Calculated properties

1. Y3As2Te (P-3m1): r²SCAN+rVV10 computed band gap 0.00 eV
2. strontium hydride fluoride (SrHF) (P$\bar{6}$2m): r2SCAN meta-GGA computed band gap 4.33 eV
3. scandium(III) telluride (Sc$_{2}$Te$_{3}$) (Fddd): r²SCAN+rVV10 computed band gap 0.24 eV
4. CuSb$_{2}$ (Pa$\bar{3}$): r2SCAN meta-GGA computed band gap 0.00 eV
5. Na$_{13}$Ca$_{3}$C$_{2}$P$_{2}$ (P4/mmm): r2SCAN meta-GGA computed band gap 0.00 eV
6. zinc-blende cadmium telluride: r²SCAN+rVV10 computed band gap 1.17 eV [experimental value: band gap 1.5 eV (bulk)]
7. Ba$_{2}$Ag$_{3}$Ge$_{5}$ (P$\bar{4}$m2): r2SCAN meta-GGA computed band gap 0.00 eV
8. NaBaPtH$_{5}$ (Imm2), start: HSE06: GW (G₀W₀@HSE06) computed band gap 2.71 eV
9. SrScSiH (P-6m2): HSE06 hybrid DFT computed band gap 0.31 eV
10. TlCuTe2 (P4/nmm): r²SCAN+rVV10 computed band gap 0.00 eV [experimental value: TlCuTe2 (phase not stated): band gap 0.9 eV]
11. scheelite holmium chromate: HSE06 hybrid DFT (remark: 4f levels left out) computed band gap 1.89 eV
12. thortveitite (scandium disilicate) (C2/m): HSE06 hybrid DFT computed band gap 6.39 eV
13. CsSbO$_{2}$ (C2/c): DD-RSH-CAM with spin-orbit coupling computed band gap 4.71 eV
14. LiNbO3-type zinc metatitanate (R3c): HSE06 hybrid DFT computed band gap 4.56 eV [experimental value: ZnTiO3 (R-3): band gap 3.1 eV]
15. PbV2O6 (Cm): r²SCAN+rVV10 computed band gap 2.63 eV [experimental value: PbV2O6 (Pnma): band gap 2.6 eV]
16. Ba$_{2}$ScVO$_{6}$ (Fm$\bar{3}$m): HSE06 hybrid DFT computed band gap 2.70 eV
17. TlCuZrS$_{3}$ (Cmcm): HSE06 hybrid DFT computed band gap 1.55 eV
18. Hg$_{3}$Sb$_{2}$F$_{12}$ (P$\bar{1}$): HSE06 hybrid DFT computed band gap 2.68 eV
19. ScTiIr$_{5}$P$_{2}$ (P4/mmm): r2SCAN meta-GGA computed band gap 0.00 eV
20. PtBrCl$_{2}$ (C2/m): HSE06 hybrid DFT computed band gap 1.18 eV
21. Li$_{5}$InO$_{4}$ (I$\bar{4}$2m): HSE06 hybrid DFT computed band gap 4.58 eV
22. Hg$_{6}$(PF$_{6}$)Te$_{4}$F$_{3}$ (P3m1): HSE06 hybrid DFT computed band gap 2.92 eV
23. anti-Ruddlesden-Popper Ca$_{4}$Sb$_{2}$O (I4/mmm): G0W0 with spin-orbit coupling computed band gap 1.96 eV
24. LaBiO$_{2}$Se (Cmcm): HSE06 hybrid DFT computed band gap 2.72 eV